DFT results

Compound	Symmetry	System	expt.	Method	Computed minimum vertical band gap [eV]
In<sub>2</sub>PbZrO<sub>6</sub>	No. 146	-	-	r²SCAN	3.307
Mg3Ga2O6	R3m	on the lattice of Mg3In2O6	-	r²SCAN+rVV10	2.311
Al<sub>2</sub>Ti<sub>2</sub>O<sub>7</sub>	No. 15	uniaxial strain ∥ [001]: +0.75%	-	HSE06	5.449
alpha-GeSe	Pnma	-	smallest direct gap 1.15 eV (single crystal, room-temperature absorption)	LMBJ	1.185